Simulation summary

With WC, we obtain for LaNi$_{2}$Ga$_{2}$ (I4/mmm, tetragonal) (constrained to the LaAg$_{2}$Ga$_{2}$ lattice) a density of states within about 0.2 eV of the Fermi level of 0.820 states/eV per atom.
With HSE06, we obtain for V$_{5}$Fe (Cmmm, orthorhombic) a volume of 12.4 Å³ per atom.
Calculations on V$_{3}$Al$_{4}$ (Immm, orthorhombic) with PBEsol yield a theoretical band gap of 0.00 eV.
Calculations on PbGeSe2 (P4/nmm) with HSEsol yield a theoretical smallest direct gap of 0.500 eV.
Calculations on MgAl$_{2}$O$_{4}$ (Cmcm, orthorhombic) with PET-OMAD-S (machine-learned potential) yield a volume of 8.6 Å³ per atom. In the lab, MgAl2O4 (Fd-3m) shows a volume of 9.42 Å³/atom (diffraction).
With PET-OMat-S (machine-learned potential), we obtain for HfZr$_{3}$C$_{4}$ (Cmmm, orthorhombic) an energy of formation of -0.94 eV per atom.
Calculations on Cd$_{5}$S$_{3}$Se$_{2}$ (R3m, rhombohedral) with r²SCAN yield a density of 5.069 g/cm³, a mean distance to the nearest neighbour of 2.574 Å, a lattice constant a of 4.229 Å, a lattice constant c of 51.78 Å and a mean distance from the Cd site to its 4 nearest neighbours of 2.591 Å.
With r²SCAN, we obtain for In$_{2}$AlGa$_{3}$As$_{4}$P$_{2}$ (Cm, monoclinic) a mean electron mass of 0.07 electron masses.
With PBEsol, we obtain for NaLi3B2F10 (C2/m) (remark: doubtful: the cell and its end members may not have kept one structure) an energy of mixing from Li2BF5 and Na2BF5 in the I41/amd structure of 3.994 meV/atom.
Calculations on MnScAlS$_{2}$Se$_{2}$ (P1, triclinic) with r²SCAN yield a mean electron mass of 1.43 electron masses.
Calculations on CuLa$_{2}$N$_{2}$ (I4/mmm, tetragonal) with WC yield a density of states within about 0.2 eV of the Fermi level of 0.351 states/eV per atom.
Calculations on In$_{3}$Ga$_{4}$P$_{6}$As (R3m, rhombohedral) ((0001) biaxial strain, ε = -1.5%) with r2SCAN+D3(BJ) yield a theoretical band gap of 1.26 eV.
With HSE06, we obtain for Zn$_{8}$Se$_{5}$Te$_{3}$ (P3m1, trigonal) a theoretical smallest direct gap of 1.448 eV.
With TASK, we obtain for GaAl$_{3}$N$_{4}$ (P$\bar{4}$3m, cubic) (biaxially strained by +1.5% in the (111) plane, cell otherwise fixed) a theoretical smallest direct gap of 4.529 eV. Experimentally, Al0.75Ga0.25N (alloy, wurtzite, P63mc) has a band gap of 5.25 eV (film, 300 K, deep-UV photoluminescence).
Calculations on TaNb$_{2}$Mo$_{5}$ (I4/mmm, tetragonal) ((001) biaxial strain, ε = -1%) with r²SCAN yield a lowest optical phonon at the zone centre (negative if imaginary) of 131.2 cm⁻¹.
Calculations on Rh4TiAl5 (P4/mmm) with PBEsol yield a density of states within about 0.2 eV of the Fermi level of 0.341 states/eV per atom, a shear modulus (Hill average) of 95.50 GPa, a Young's modulus (Hill average) of 243.6 GPa, an elastic constant C11 of 315.7 GPa, an elastic constant C12 of 109.7 GPa and an elastic constant C13 of 140.1 GPa.